Relaxed structures from a DFT study of 3C-SiC (F-43m) with V on 3.12% of the Si sites (1.5×10²¹ cm⁻³); periodic array of neutral dopants, at the undoped r2SCAN lattice

They can include metastable forms, forms that only their symmetry keeps from distorting, and reference structures, such as a clean host or a free molecule. Many lattices were held, and may come from another functional.

A doped cell (32 C, 31 Si and 1 V atoms, net moment 1 μB), relaxed in r2SCAN on the undoped crystal's lattice:
64
Lattice="8.7134 0 0 0 8.7134 0 0 0 8.7134" pbc="T T T"
V 0 0 0
Si 4.357 0 0
Si 2.182 2.182 0
Si 6.532 2.182 0
Si 0 4.357 0
Si 4.357 4.357 0
Si 2.182 6.532 0
Si 6.532 6.532 0
C 1.128 1.128 1.148
C 5.445 1.09 1.089
C 3.271 3.271 1.089
C 7.623 3.269 1.089
C 1.09 5.445 1.089
C 5.442 5.442 1.089
C 3.269 7.623 1.089
C 7.585 7.585 1.148
Si 6.523 0.003 2.192
Si 4.356 2.179 2.179
Si 8.71 2.191 2.192
Si 2.179 4.356 2.179
Si 6.534 4.357 2.179
Si 0.003 6.523 2.192
Si 4.357 6.534 2.179
Si 2.191 8.71 2.192
C 3.276 1.09 3.275
C 7.621 1.092 3.273
C 1.09 3.276 3.275
C 5.445 3.268 3.267
C 3.268 5.445 3.267
C 7.624 5.437 3.275
C 1.092 7.621 3.273
C 5.437 7.624 3.275
Si 0 0 4.357
Si 4.357 0 4.357
Si 2.181 2.181 4.354
Si 6.532 2.181 4.359
Si 0 4.357 4.357
Si 4.357 4.357 4.357
Si 2.181 6.532 4.359
Si 6.532 6.532 4.354
C 1.092 1.092 5.44
C 5.437 1.09 5.439
C 3.268 3.268 5.446
C 7.624 3.276 5.439
C 1.09 5.437 5.439
C 5.445 5.445 5.446
C 3.276 7.624 5.439
C 7.621 7.621 5.44
Si 2.191 0.003 6.522
Si 0.003 2.191 6.522
Si 4.357 2.179 6.534
Si 2.179 4.357 6.534
Si 6.534 4.356 6.534
Si 4.356 6.534 6.534
Si 8.71 6.523 6.522
Si 6.523 8.71 6.522
C 3.269 1.09 7.624
C 7.585 1.128 7.566
C 1.09 3.269 7.624
C 5.442 3.271 7.624
C 3.271 5.442 7.624
C 7.623 5.445 7.624
C 1.128 7.585 7.566
C 5.445 7.623 7.624
